Calculated properties

Task: estimate the r2SCANh result for monoclinic Sc2WO6 in P2/c (remark: without LO-TO splitting).
Answer: highest-frequency Γ mode without LO–TO splitting 877 cm^-1

Task: estimate the r2SCANh result for triclinic YMg5Al9C10 in P1 (remark: without LO-TO splitting).
Answer: highest-frequency Γ mode without LO–TO splitting 756 cm^-1

Task: estimate the r2SCANh result for orthorhombic SrNbO2N in Ima2 (remark: without LO-TO splitting).
Answer: highest-frequency Γ mode without LO–TO splitting 963 cm^-1

Task: estimate the r2SCANh result for chalcopyrite In0.5Al0.5As (remark: without LO-TO splitting).
Answer: highest-frequency Γ mode without LO–TO splitting 360 cm^-1

Q: What does r2SCAN give for Li2LuScCO2 in P21/m (remark: without LO-TO splitting)?
A: The highest-frequency Γ mode without LO–TO splitting is 690 cm^-1.

Q: What does r2SCANh give for monoclinic BaTa2O6 in C2/m (remark: without LO-TO splitting)?
A: The highest-frequency Γ mode without LO–TO splitting is 864 cm^-1.

Q: What does HSE06 give for orthorhombic TaO(AsO4) in Pnma (remark: without LO-TO splitting)?
A: The highest-frequency Γ mode without LO–TO splitting is 1097 cm^-1.

Task: estimate the r2SCAN result for rhombohedral La5Y2Ga7O21 in R3 (remark: without LO-TO splitting).
Answer: highest-frequency Γ mode without LO–TO splitting 719 cm^-1

Task: estimate the r2SCAN result for LiBiS2 in I41/amd (remark: without LO-TO splitting).
Answer: highest-frequency Γ mode without LO–TO splitting 223 cm^-1

Task: estimate the r2SCAN result for monoclinic LiGaTi2O6 in C2/m (remark: without LO-TO splitting).
Answer: highest-frequency Γ mode without LO–TO splitting 643 cm^-1

Task: estimate the r2SCAN result for Na2Mg2Al(PO4)3 in C2 (remark: without LO-TO splitting).
Answer: highest-frequency Γ mode without LO–TO splitting 1173 cm^-1

Q: What does r2SCAN0 give for monoclinic HoSnF7 in P21 (remark: without LO-TO splitting)?
A: The highest-frequency Γ mode without LO–TO splitting is 667 cm^-1.

Task: estimate the r2SCAN+U result for Ni2Ge3O8 in C2/m (remark: without LO-TO splitting).
Answer: highest-frequency Γ mode without LO–TO splitting 768 cm^-1

Q: What does r2SCAN give for orthorhombic KUS3 in Pnma (remark: without LO-TO splitting)?
A: The highest-frequency Γ mode without LO–TO splitting is 415 cm^-1.

Experimentally, ZnS (F-43m) has a highest zone-centre phonon of 276.9 cm⁻¹ (inelastic neutron scattering at room temperature).
Task: estimate the HSE06 result for cubic ZnS in Pa-3 (remark: without LO-TO splitting).
Answer: highest-frequency Γ mode without LO–TO splitting 341 cm^-1

Q: What does r2SCANh give for monoclinic SrTaO2N in Cc (remark: without LO-TO splitting)?
A: The highest-frequency Γ mode without LO–TO splitting is 1005 cm^-1.

Q: What does r2SCAN+U give for perovskite ScVO3 (remark: without LO-TO splitting)?
A: The highest-frequency Γ mode without LO–TO splitting is 685 cm^-1.

Q: What does r2SCAN give for rhombohedral Sr4Be2Al6O3(BO3)8 in R32 (remark: without LO-TO splitting)?
A: The highest-frequency Γ mode without LO–TO splitting is 1396 cm^-1.

Q: What does r2SCANh give for HfGeO4 in Cmcm (remark: without LO-TO splitting)?
A: The highest-frequency Γ mode without LO–TO splitting is 895 cm^-1.

Q: What does r2SCANh give for triclinic Ti2PoO6 in P-1 (remark: without LO-TO splitting)?
A: The highest-frequency Γ mode without LO–TO splitting is 829 cm^-1.

Q: What does HSE06 give for tetragonal ordered BaZr0.75Ti0.25O3 in I4mm (remark: without LO-TO splitting)?
A: The highest-frequency Γ mode without LO–TO splitting is 803 cm^-1.

Q: What does r2SCANh give for orthorhombic PbZrO3 in Pbam (remark: without LO-TO splitting)?
A: The highest-frequency Γ mode without LO–TO splitting is 790 cm^-1.

Q: What does r2SCAN give for Ba3TiO5 in Amm2 (remark: without LO-TO splitting)?
A: The highest-frequency Γ mode without LO–TO splitting is 545 cm^-1.

Task: estimate the r2SCANh result for monoclinic RbHf6(CN2)2F21 in C2/m (remark: without LO-TO splitting).
Answer: highest-frequency Γ mode without LO–TO splitting 2249 cm^-1